Compound, Space group, Case, Functional, Result, observed
L21 TaCo2Al, -, -, mBEEF, "near-Fermi-level density of states (DOS, window half-width ≈ 0.2 eV) 0.205 states/eV per atom; average band velocity magnitude at EF 4.963 10⁵ m/s; near-EF spin polarization 100 %; maximum atom-resolved spin moment 1.149 μB", ordered moment 0.75 μB (for Co)
LaRu2SiAs, "I4mm, no. 107", 4 GPa, DFT-HSE06, "near-Fermi-level density of states (DOS, window half-width ≈ 0.2 eV) 0.320 states/eV per atom", -
BiTeO, I4/mmm, -, BEEF-vdW, "near-Fermi-level density of states (DOS, window half-width ≈ 0.2 eV) 0.144 states/eV per atom", -
ordered In0.75Ga0.25Bi, "I-42m, no. 121", -, SOGGA11, "near-Fermi-level density of states (DOS, window half-width ≈ 0.2 eV) 0.080 states/eV per atom", -
ZnRh2In, "Fm-3m, no. 225", -, PBEsol+D3(BJ)-ATM, "near-Fermi-level density of states (DOS, window half-width ≈ 0.2 eV) 0.311 states/eV per atom", -
ordered ZrS1.5Te0.5, "P3m1, no. 156", -, DFT (LDA), "near-Fermi-level density of states (DOS, window half-width ≈ 0.2 eV) 0.261 states/eV per atom", -
Zr2Ir3Cd2, "R-3m, no. 166", -1.2% uniaxial strain parallel to [1-100], r2SCAN+SOC, "near-Fermi-level density of states (DOS, window half-width ≈ 0.2 eV) 0.458 states/eV per atom", -
InGa2B2As5, "R3m, no. 160", with the lattice vectors of InGa2B2P5, SCAN+rVV10, "near-Fermi-level density of states (DOS, window half-width ≈ 0.2 eV) 0.085 states/eV per atom", -